Simulation summary

At the the RPA on the volume (on r2SCAN's orbitals) level, L12 Ni3Al shows a V_RPA of 11.35 Å³/atom. At the the RPA on the volume (on r2SCAN's orbitals) level, Y2HfO5 [Cmcm] shows a V_RPA of 15.44 Å³/atom. According to the RPA on the volume (on r2SCAN's orbitals), SrCu2Ga [R-3m] has a V_RPA of 20.62 Å³/atom. Experiment gives it a volume of 20.96 Å³/atom (diffraction). At the the RPA on the volume (on r2SCAN's orbitals) level, MgHgSi2P4 [I-4] shows a V_RPA of 20.82 Å³/atom.